First-principles data

Within DFT (r2SCAN), plutonium monosilicide [Pnma] is found to have a formation enthalpy of -0.7 eV/atom. Within DFT (LDA), C3H6N8 [P-1] is found to have a theoretical energy gap of 4.0 eV. Au5Cu3 [P4/mmm] was studied in r2SCAN+SOC, where its cell volume per atom equals 15 Å³ per atom. Within r2SCAN+rVV10, TaMo6Cr [C2/m] (C2/m site ordering) (remark: doubtful: it includes the strain energy of another functional's geometry) is found to have a formation enthalpy of 0.0 eV/atom. Within GFN1-xTB (tight binding), ordered Ga0.375Al0.625As [Cm] (+1.5% axial strain in the [001] direction) is found to have a strain energy of 1.232 meV/atom and a uniaxial stress σ (positive in tension) of 1.169 GPa. Within hybrid DFT (HSE06), Hf2TiV2Se10 [P-3m1] is found to have a magnetic moment per atom of 0.1 Bohr magnetons per atom. Within DFT (r2SCAN), GdKS2 [R-3m] is found to have a cell volume per atom of 26 Å³ per atom. Measurements on it find a volume of 26.20 Å³/atom (303 K, diffraction). Cd3Zn5S6Te2 [P3m1] ((0001)-plane biaxial strain: +1.6%, cell clamped out of plane) was studied in Stillinger-Weber (force field), where its strain energy equals 7.917 meV/atom and its average in-plane stress (tensile positive) equals 3.173 GPa. Ge2S3H2 [R-3] was studied in DFT (LDA), where its theoretical E_g^dir equals 2.400 eV. neptunium trifluoride [P63/m] was studied in hybrid DFT (HSE06), where its electron band mass equals 1.06 m0. Within PBEsol+SOC, Cr2Fe [Fmmm] is found to have a theoretical energy gap of 0.0 eV. Within SevenNet-l3i5 (machine-learned potential), BiInF6 [P-3] (remark: doubtful: it relaxed to a cell whose proportions differ from the given one's by over 8%) is found to have a compression modulus of 12 GPa.